DFT results

D-type Er₂S₃ | PBE+D3 | mean atomic volume 22.6 Å^3/atom [lab value: volume 22.95 Å³/atom (diffraction)]
chalcopyrite ZnGeAs₂ (space group I-42d) | optB88-vdW | mean atomic volume 23.3 Å^3/atom [lab value: volume 22.40 Å³/atom (diffraction)]
trigonal AgTlSe₂ (space group P-31m) | PBEsol | mean atomic volume 27.3 Å^3/atom [lab value: volume 28.01 Å³/atom (diffraction)]
cubic Eu (space group Im-3m) | PBE+D3 | mean atomic volume 39.0 Å^3/atom
C15b Ni₅Zr | vdW-DF-cx | mean atomic volume 12.1 Å^3/atom
OsTe2 (space group Pa-3) | r2SCAN | mean atomic volume 22.2 Å^3/atom [lab value: volume 21.81 Å³/atom (diffraction)]
rhombohedral Ta₄Na₂O₁₁ (space group R-3c) | HSE06+D3 | mean atomic volume 11.7 Å^3/atom [lab value: volume 11.92 Å³/atom (293 K, diffraction)]
zircon-type YPO₄ | HSE06+D3 | mean atomic volume 11.7 Å^3/atom [lab value: volume 11.90 Å³/atom (diffraction)]
Cd4P2I3 (space group Pbca) | r²SCAN-L | mean atomic volume 29.7 Å^3/atom [lab value: volume 28.83 Å³/atom (diffraction)]
spinel Cr₂MgO₄ | HSE06 | mean atomic volume 10.3 Å^3/atom [lab value: volume 10.32 Å³/atom (293 K, diffraction)]
scheelite ZrGeO₄ | BEEF-vdW | mean atomic volume 10.8 Å^3/atom [lab value: volume 10.41 Å³/atom (diffraction)]
Ag2Nb(S2)(P2S6) (space group Pnma) | RPBE (remark: it relaxed far from the starting structure) | mean atomic volume 27.1 Å^3/atom [lab value: volume 20.92 Å³/atom (diffraction)]
δ-AlO₂H (space group Pmn2₁) | r²SCAN+D4 | mean atomic volume 7.0 Å^3/atom [lab value: volume 7.05 Å³/atom (diffraction)]
cubic Cr₂FeO₄ (space group Fd-3m) | PBEsol, at 300 K with vibrations, on the crystal relaxed again in that | mean atomic volume 10.2 Å^3/atom [lab value: volume 10.50 Å³/atom (diffraction)]
cubic PrH₂ (space group Fm-3m) | vdW-DF-cx | mean atomic volume 13.9 Å^3/atom [lab value: volume 13.99 Å³/atom (diffraction)]
B33 ZrNi (space group Cmcm) | BLYP | mean atomic volume 17.4 Å^3/atom [lab value: volume 16.65 Å³/atom (diffraction)]